C2H8CdCl2N4S2 (Pmn21): calculated and measured properties

### Volume
| source | value | notes |
|---|---|---|
| r²SCAN+rVV10 | 12.39 Å³/atom | calculated |
| measured | 13.00 Å³/atom | 293 K, diffraction |
| measured | 13.12 Å³/atom | 293 K, diffraction |